1. Mg3Cd (P63/mmc): GGA-PBE theoretical electronic band gap 0.00 eV
2. GdN (gadolinium(III) nitride) (Fm-3m, No. 225), under biaxial strain of +1% in the (110) plane: r2SCAN+D3(BJ) theoretical electronic band gap 0.00 eV [lab value: GdN (Fm-3m): band gap 0.95 eV (film, 95 nm, optical absorption)]